Simulation summary

When FeI3O9 (P63) is measured, the ordered moment is 4.08 μB (for Fe, 1.6 K, neutron powder diffraction). FeI3O9 [No. 173] was studied in r²SCAN (remark: not the ground state), where its maximum local spin moment equals 4.110 Bohr magnetons.